{"formula": "orthorhombic CdZnSSe", "sg": "Pmm2, orthorhombic", "case": "Cu_Zn center, 1-in-8 doping, with +0.75% equibiaxial strain parallel to (100), a {100} plane of the underlying tetragonal lattice", "xc": "PBEsol", "lattice parameter a [Å]": 3.944, "b [Å]": 4.085, "cell parameter along the c axis [Å]": 5.830, "avg. dopant–NN distance (4 neighbors) [Å]": 2.346, "relative change in volume per atom [%]": -0.617}
{"formula": "TaMoS2Se2", "sg": "P-6m2", "xc": "PBE+D3(BJ)", "lattice parameter a [Å]": 3.289, "cell parameter along the c axis [Å]": 12.31}
{"formula": "C14 TaCo2", "sg": "P63/mmc, hexagonal", "case": "Ru_Co center (site 2 of 2), 1 out of 24", "xc": "PBE", "lattice parameter a [Å]": 4.766, "cell parameter along the c axis [Å]": 7.799, "avg. dopant–NN distance (6 neighbors) [Å]": 2.450, "relative change in volume per atom [%]": 0.765}
{"formula": "ScVMnCo", "sg": "P4mm", "xc": "PBEsol", "lattice parameter a [Å]": 2.924, "cell parameter along the c axis [Å]": 6.054, "crystal density [g/cm³]": 6.729, "average nearest-neighbor distance ⟨dNN⟩ [Å]": 2.494, "smallest interatomic separation [Å]": 2.408}
{"formula": "NaScSe2O6", "sg": "Pnma", "experimental value": "a = 12.807, b = 5.465, c = 8.141 Å (298 K, diffraction, on the paper's own axes)", "xc": "r²SCAN", "lattice parameter a [Å]": 12.77, "b [Å]": 5.506, "cell parameter along the c axis [Å]": 8.156}
{"formula": "tetragonal ReSTe", "sg": "I-4m2, tetragonal", "xc": "PBE", "lattice parameter a [Å]": 7.200, "cell parameter along the c axis [Å]": 10.18}
{"formula": "orthorhombic NaNO2", "sg": "Imm2, orthorhombic", "case": "C_N center, with 12.5% carbon", "xc": "r²SCAN", "lattice parameter a [Å]": 3.461, "b [Å]": 5.384, "cell parameter along the c axis [Å]": 5.518, "avg. dopant–NN distance (2 neighbors) [Å]": 1.244, "relative change in volume per atom [%]": 0.484}
{"formula": "monoclinic BiSb3Se2Te4", "sg": "Cm, monoclinic", "xc": "PBE+D3(BJ)", "lattice parameter a [Å]": 7.302, "b [Å]": 4.216, "cell parameter along the c axis [Å]": 19.76}
{"formula": "ordered WGe0.5Si1.5", "case": "(010)-oriented slab, ~12 Å thick ({110} of the parent tetragonal lattice)", "xc": "PBE", "lattice parameter a [Å]": 4.607, "b [Å]": 7.971, "average nearest-neighbor distance ⟨dNN⟩ [Å]": 2.559, "thickness d from the bottommost to the topmost atom [Å]": 9.844}
{"formula": "rhombohedral InGaMgO4", "sg": "R3m, rhombohedral", "xc": "PBE", "lattice parameter a [Å]": 3.384, "cell parameter along the c axis [Å]": 25.58}
{"formula": "cubic Cs2NaYF6", "sg": "Fm-3m, cubic", "experimental value": "a = 9.075 Å (powder, diffraction)", "xc": "PBE", "lattice parameter a [Å]": 9.203}
{"formula": "Ti2SiGe", "sg": "C2/m", "xc": "r²SCAN", "lattice parameter a [Å]": 5.746, "b [Å]": 7.539, "cell parameter along the c axis [Å]": 2.866}
{"formula": "trigonal TiNbCN", "sg": "P3m1, trigonal", "case": "Ti-site vanadium, 1 out of 9", "xc": "LDA", "lattice parameter a [Å]": 2.981, "cell parameter along the c axis [Å]": 5.182, "avg. dopant–NN distance (6 neighbors) [Å]": 2.105, "relative change in volume per atom [%]": -0.561}
{"formula": "D022 NbAl3", "experimental value": "a = 3.842, c = 8.604 Å (D0_22, polycrystal, about 0.6 at.% Ni dissolved, X-ray diffraction)", "xc": "PBEsol", "lattice parameter a [Å]": 3.823, "cell parameter along the c axis [Å]": 8.569}
{"formula": "La2LuYO6", "sg": "Pm", "xc": "PBEsol", "lattice parameter a [Å]": 5.827, "b [Å]": 3.746, "cell parameter along the c axis [Å]": 6.586}
{"formula": "Al13In2GeP12As4", "sg": "P1", "xc": "PBE", "lattice parameter a [Å]": 7.957, "b [Å]": 7.986, "cell parameter along the c axis [Å]": 11.89}